First-principles data

Task: estimate the r2SCAN result for VMo2NbO8 [Pmmm] (at 6 GPa) (remark: doubtful).
Answer: calculated energy gap 0.0 eV

Q: What does LDA give for SnPbCS [#160] (at the lattice parameters of PbSnCSe)?
A: The calculated energy gap is 0.3 eV.

Experimentally, Cd0.5Zn0.5S0.5Se0.5 (wurtzite, P63mc) has a band gap of 2.45 eV (film, 300 K, optical transmission).
Q: What does HSE06@PBE give for ZnCdSSe [#156] (-3.6% [0001] uniaxial strain, lateral dimensions fixed)?
A: The calculated energy gap is 2.5 eV.

Q: What does PBEsol give for Cd2BaPAs [#99]?
A: The calculated energy gap is 0.2 eV.

Task: estimate the PBEsol result for SnSiO4 [#65].
Answer: calculated energy gap 2.1 eV

Task: estimate the HSE06 result for a sheet of PbSe (-1% uniaxial strain in its plane, at right angles to a shortest lattice vector).
Answer: calculated energy gap 1.6 eV

Q: What does HSE03 give for BeBaTe2 [#156]?
A: The calculated energy gap is 1.4 eV.

Task: estimate the PBEsol result for CO2 [C2221].
Answer: calculated energy gap 6.9 eV

Task: estimate the HSE06 result for BiSbTe3 [#12].
Answer: calculated energy gap 0.5 eV

Task: estimate the SCAN result for titanium orthosilicate [#31].
Answer: calculated energy gap 2.0 eV

Q: What does PBEsol give for Zn7Nb6 [#166] (-3% isotropic strain within the (0001) plane)?
A: The calculated energy gap is 0.0 eV.

Task: estimate the PBEsol result for AlAg2Co [#156].
Answer: calculated energy gap 0.0 eV